Q: What does DFT-PBEsol give for Fe2Pt5Zn (I4/mmm, No. 139) (spins ferromagnetic)?
A: The net magnetization is 0.80 Bohr magnetons per atom.

Task: estimate the r²SCAN+rVV10 result for Ti2Ir2Co2CdGa (P-4m2, No. 115) (on the lattice of Ti2Ir2Co2ZnGa).
Answer: net magnetization 0.15 Bohr magnetons per atom

Task: estimate the DFT-PBEsol result for Ru3Si (Fm-3m, No. 225).
Answer: net magnetization 0.39 Bohr magnetons per atom

Q: What does HISS give for FePt3 (P4/mmm)?
A: The net magnetization is 0.05 Bohr magnetons per atom.
Measurements on FePt3 (disordered fcc, Fm-3m) find a saturation moment per atom of 1 μB (disordered by cold working, low temperature).

Q: What does optB88-vdW+SOC give for Co4Ga (I4/m, No. 87)?
A: The net magnetization is 0.99 Bohr magnetons per atom.

Q: What does MS0 give for Ca2Co3Zn (R-3m)?
A: The net magnetization is 0.65 Bohr magnetons per atom.

Task: estimate the PBEsol+SOC result for CeIrAl4Ge2 (P4/mmm, No. 123).
Answer: net magnetization 0.05 Bohr magnetons per atom

Task: estimate the AM05 result for CrNi5Cu2 (I4/mmm, No. 139).
Answer: net magnetization 0.18 Bohr magnetons per atom

Q: What does PBE+U give for Rb4NiMn2O6 (C2/m, No. 12)?
A: The net magnetization is 0.00 Bohr magnetons per atom.

Q: What does SOGGA11 give for Co6Cu (C2/m, No. 12)?
A: The net magnetization is 1.37 Bohr magnetons per atom.

Q: What does optPBE-vdW give for Zr2VS4Se2 (P3m1) (at 4 GPa)?
A: The net magnetization is 0.09 Bohr magnetons per atom.

Q: What does N12 give for MnPt7 (I4/mmm, No. 139) (+0.5% uniaxial strain along [110])?
A: The net magnetization is 0.59 Bohr magnetons per atom.

Task: estimate the PBEsol+SOC result for CsIrF6 (R-3m) (+1.5% uniaxial strain along [0001], other dimensions held).
Answer: net magnetization 0.14 Bohr magnetons per atom

Q: What does PBEsol+SOC give for TiMnCoPt (Pmmm)?
A: The net magnetization is 0.84 Bohr magnetons per atom.

Task: estimate the DFT-PBEsol result for Ni2Co3Ru5 (Amm2) (Amm2 order with 30% unlike pairs).
Answer: net magnetization 0.53 Bohr magnetons per atom

Q: What does DFT (r2SCAN) give for CoIr2Si4 (C2/m) (on the lattice of CoIr2Ge4)?
A: The net magnetization is 0.07 Bohr magnetons per atom.

Task: estimate the BEEF-vdW result for CoFe2Si (Fm-3m, No. 225).
Answer: net magnetization 1.22 Bohr magnetons per atom
When it is measured, the saturation moment per atom is 1.3 μB (polycrystal, 1.8 K, SQUID saturation magnetization).

Q: What does vdW-DF-cx give for C10H14N4NiO10 (P-1, No. 2) (at 6 GPa)?
A: The net magnetization is 0.05 Bohr magnetons per atom.

Q: What does OFR2 give for Ti4Mn3Pd (P4/mmm, No. 123)?
A: The net magnetization is 0.08 Bohr magnetons per atom.

Task: estimate the DFT (r2SCAN) result for Fe3Ir2Ni5 (P3m1, No. 156) (+3% uniaxial strain along [0001]).
Answer: net magnetization 1.28 Bohr magnetons per atom

Q: What does DFT (r2SCAN) give for C15 HoAl2 (remark: not the ground state)?
A: The net magnetization is 1.44 Bohr magnetons per atom.
In the lab, it shows a net moment of 3.05 μB/atom (at 2 K, on a single crystal).

Q: What does DFT (r2SCAN) give for CmPt2 (Fd-3m, No. 227) (at 3 GPa)?
A: The net magnetization is 2.35 Bohr magnetons per atom.

Q: What does DFT-PBEsol give for Rh3Co4Ti (Pmm2)?
A: The net magnetization is 0.55 Bohr magnetons per atom.

Q: What does PBE0-1/3 give for Cu4CoSi2S7 (C2) (remark: not the ground state)?
A: The net magnetization is 0.21 Bohr magnetons per atom.